DFT results

crystal & symmetry & functional & calculated E$_{g}$ [eV] & observed \\
\hline
MgO (magnesium oxide) & P3m1 & GGA-PBEsol & 3.43 & MgO (rock salt, Fm-3m): band gap 7.83 eV \\